PET-OMAD-S (machine-learned potential) run on C2 P1 Si1 Zr4 in P6̄m2, hexagonal finished: volume = 15.6 Å³ per atom
PET-OMAD-S (machine-learned potential) run on C2 Mo1 Ta2 V1 in Pm, monoclinic finished: volume = 12.5 Å³ per atom
r2SCAN meta-GGA run on C1 Si1 Sn1 in P3̄m1, trigonal, -1.5% strain applied along the [11̄00] axis finished: volume = 17.7 Å³ per atom
r2SCAN meta-GGA run on B2 Ga1 S6 Sr1 in R3̄, rhombohedral finished: volume = 21.5 Å³ per atom
DFT (PBEsol) run on CaMg2Se2S in Imm2 finished: volume = 21.0 Å³ per atom
HSE06+D3(BJ) run on ZrSe3 in P21/m finished: volume = 22.4 Å³ per atom [measured: volume 23.89 Å³/atom (diffraction)]
r2SCAN+rVV10 run on Cr1 Ge1 Zr1 in I4/mmm, tetragonal (remark: doubtful: the cells may be in different spin or electronic states, so their differences needn't come from the stated change) finished: volume = 16.1 Å³ per atom
MACE-MPA-0 (machine-learned potential) run on A15 V₃Au, (001) biaxial strain, ε = +2.4% finished: volume = 14.9 Å³ per atom [measured: unstrained V3Au (Pm-3m): volume 15.57 Å³/atom (diffraction)]
r2SCAN+rVV10 run on N1 Pd1 Zr2 in R3m, rhombohedral finished: volume = 15.6 Å³ per atom
DFT-LDA run on F5 Sr1 Ti1 in C2/c, monoclinic, pressure: 6 GPa finished: volume = 11.6 Å³ per atom
HISS+SOC run on Ag2 Ni3 Zn1 in P4/mmm, tetragonal (remark: doubtful: it relaxed to a cell whose proportions differ from the given one's by over 8%) finished: volume = 13.1 Å³ per atom
WC run on Ca2AuN in R-3m finished: volume = 19.6 Å³ per atom [measured: Ca2AuN (Cmcm): volume 19.89 Å³/atom (diffraction)]
r2SCAN meta-GGA run on ZnAlGaO4 in Imma finished: volume = 9.9 Å³ per atom
r2SCAN meta-GGA run on Zr3Si5 in P-62m finished: volume = 16.7 Å³ per atom
r2SCAN meta-GGA run on NbWAlCu in Pmm2 finished: volume = 15.2 Å³ per atom
r2SCAN+D3(BJ) run on SiSTe in R-3m finished: volume = 22.5 Å³ per atom
DFT (PBEsol) run on D03 Fe₃Ga, pressure: 2 GPa finished: volume = 11.5 Å³ per atom [measured: Fe3Ga (Pm-3m) at ambient pressure: volume 12.45 Å³/atom (diffraction)]
HSE06 hybrid DFT run on N2 Si1 Zn1 in R3̄m, rhombohedral finished: volume = 8.5 Å³ per atom
r2SCAN+SOC run on Hf1 N6 Ta2 Ti3 in P6̄m2, hexagonal finished: volume = 10.2 Å³ per atom
DFT (PBEsol) run on Pt2SSe in P-4m2, -2% uniaxial strain along [110] finished: volume = 19.6 Å³ per atom
PET-MAD-S 1.6 (machine-learned potential) run on Ag1 Cu1 S4 Tl2 in I4̄2m, tetragonal, (001) biaxial strain, ε = +2.4% finished: volume = 24.0 Å³ per atom
HSE06 hybrid DFT run on Hf5 Mo1 in Cmmm, orthorhombic finished: volume = 21.4 Å³ per atom
HSE06 hybrid DFT run on Ge4 Pb3 Si1 in Pmm2, orthorhombic finished: volume = 28.8 Å³ per atom
r2SCAN meta-GGA run on Ge3 S2 Se2 Sn3 Te2 in Cm, monoclinic finished: volume = 26.8 Å³ per atom
r2SCAN meta-GGA run on zinc-blende BeSe in F4̄3m, cubic, (111) biaxial strain, ε = -2.4% finished: volume = 16.6 Å³ per atom
mBEEF run on F6 Li1 Na1 Pd1 in P312, trigonal finished: volume = 12.3 Å³ per atom
PET-OMAD-S (machine-learned potential) run on Be1 Hg3 S4 in I4̄2m, tetragonal finished: volume = 21.8 Å³ per atom
r2SCAN meta-GGA run on BaPdSn3 in Fmm2 finished: volume = 27.3 Å³ per atom
DFT (PBEsol) run on Ca3 In1 O1 in Pm3̄m, cubic, pressure: 6 GPa finished: volume = 20.4 Å³ per atom
r2SCAN meta-GGA run on Ir1 Nb1 Si1 in F4̄3m, cubic finished: volume = 17.3 Å³ per atom [measured: Ir1 Nb1 Si1 (Pnma): volume 14.76 Å³/atom (diffraction)]
DFT (PBEsol) run on Hg1 Li2 Se3 Sn1 Te1 in Cm, monoclinic finished: volume = 27.0 Å³ per atom
AM05 run on Rh3 W1 in P6₃/mmc, hexagonal finished: volume = 13.8 Å³ per atom [measured: volume 14.00 Å³/atom (diffraction)]